compound  symmetry  case  functional  calculated energy gap [eV]  experimental value
CdHgZn2S4  P3m1  (11-20) surface, 4.0 Å film  PBE  2.1  -
ilmenite-type ZnGeO3  R-3  (11-20) surface, 10.0 Å film  r2SCAN  2.4  -
layered perovskite LiLaTiO4  -  -  LDA  2.2  -
GeSb2Se4  R3m  nanosheet, 1-layer  HSE06  0.3  -
Sc4InAl3N8  P2/m  -  r2SCAN  1.2  -
Sn  -  (100) slab, ca. 12 Å thick, outermost tin exchanged for antimony  PBE+SOC  0.0  -
Ba4Mg2In2SiGe3  Fmm2  -  PBEsol  0.0  -
RhPtNiAl3  Amm2  -  PBEsol  0.0  -
Si2CGe(100) surface  Pmn21  thickness t = 9.9 Å  PBEsol  0.4  -
Sn2GeSeTe2  P3m1  -  HSE06  0.6  -
CoNi3  P63/mmc  (0001) surface, 6.0 Å film  WC  0.0  -
RuNiGe2(010) surface  Pmn21  thickness t = 5.6 Å  MS2  0.0  -
MoCrC2  P-3m1  -  PBEsol  0.0  -
LaBi  -  (001) slab, roughly 10 angstroms thick  PBE  0.0  -
4H-SiC(10-10) surface  -  H-passivated thin film, t = 5.3 Å  HSE06@PBE  4.2  bulk SiC (4H polytype, P63mc): band gap 3.26 eV
β-GaS  P63/mmc  sheet, 2 layers  HSE06@PBE  2.8  GaS (2H hexagonal, P63/mmc): band gap 2.7 eV (few layers, 5 layers, spectroscopic imaging ellipsometry)